Task: estimate the PBEsol result for beta-cristobalite SiO₂ (I4̄2d) (-1.5% (110) biaxial strain).
Answer: polycrystalline shear modulus in the Voigt-Reuss-Hill approximation 27.41 GPa, isotropic Young's modulus in the Voigt–Reuss–Hill (VRH) scheme 60.45 GPa, strain energy 1.989 meV/atom, average in-plane stress (σxx + σyy)/2 (tensile > 0) -1.216 GPa and Poisson's ratio νH in the Hill approximation 0.103
In the lab, unstrained SiO2 (P3121) shows a shear modulus of 44.3 GPa (295 K, Voigt-Reuss-Hill average of measured elastic constants). In the lab, unstrained SiO2 (amorphous) shows a Young's modulus of 70 GPa (293 K) and a Poisson's ratio of 0.17.

Q: What does PET-OMAD-S (machine-learned potential) give for Ca2Pd2Cd (Immm)?
A: The average volume per atom is 22.0 Å3/atom.